| Crystal | Space group | System | measured | Theory | Remark | Result |
|---|---|---|---|---|---|---|
| MoReTe4 | - | sheet | - | LDA | - | WF 4.69 eV |
| FeSe | - | sheet, +0.8% equibiaxial in-plane strain | - | PBE | doubtful; without LO-TO splitting | highest Γ-point phonon frequency 321 cm⁻¹ |
| Pb3Sn2S7 | I4/mmm | - | - | PBEsol | doubtful | DOS within ~0.4 eV of EF 0.192 states/eV per atom |
| rhombohedral HfTa2WC4 | R3m, no. 160 | - | - | PBEsol | - | DOS within ~0.4 eV of EF 0.304 states/eV per atom |
| monoclinic ordered Hf0.5Zr0.5O2 | P21/m, no. 11 | - | - | PBEsol | - | effective mass of electrons 0.85 m_e |
| monoclinic NbVNi6 | C2/m, no. 12 | -1% [001] uniaxial strain | - | vdW-DF-C09 | - | mean atomic volume 11.4 Å3/atom |
| tetragonal ordered Ge0.125Si0.875 | I-42m, no. 121 | - | - | HSE06@PBE | - | calculated lowest direct band-gap energy E_dir 1.226 eV |
| trigonal CrTiNbN3 | P-3m1, no. 164 | 0% unlike-species pairs, P-3m1 ordering | - | PBEsol | - | total magnetic moment per atom 0.35 μB per atom |
| PbSi2C3 | P3m1 | at 3 GPa | - | GW (G0W0 from PBE) | - | calculated band gap 1.00 eV |
| orthorhombic HfVN2 | Pmmm, no. 47 | under biaxial strain of -0.75% in the (001) plane | - | PBE | - | DOS within ~0.4 eV of EF 0.350 states/eV per atom; largest single-site spin moment (m_max) 1.747 μB; strain energy Es 2.373 meV atom⁻¹; average of the two in-plane principal stresses (tension taken as positive) -4.763 GPa |
| NbN | Fm-3m | - | volume 10.50 Å³/atom (diffraction) | r2SCAN | - | mean atomic volume 11.0 Å3/atom |
| BaAl2HfO6 | P4/mmm | - | - | PBE | doubtful: it includes the strain energy of another functional's geometry | formation enthalpy -2.83 eV/atom |
| tetragonal Ni3Ag3Sn2 | P-4m2, no. 115 | under biaxial strain of -3% in the (110) plane | - | PBE+SOC | - | DOS within ~0.2 eV of EF 0.543 states/eV per atom |
| monoclinic TiPt3Si3Ge | Pm, no. 6 | +2% [010] uniaxial strain | - | PBEsol | - | DOS within ~0.2 eV of EF 0.536 states/eV per atom |
| rhombohedral ordered Hg0.5Zn0.5Se | R3m, no. 160 | under biaxial strain of +1.6% in the (11-20) plane | - | PET-MAD-S 1.6 (machine-learned potential) | - | strain energy Es 3.983 meV atom⁻¹; average of the two in-plane principal stresses (tension taken as positive) 1.474 GPa |
| RuCo2PtAl4 | Cmmm | -0.5% biaxial strain in the (001) plane | - | SevenNet-0 (machine-learned potential) | - | mean atomic volume 12.8 Å3/atom |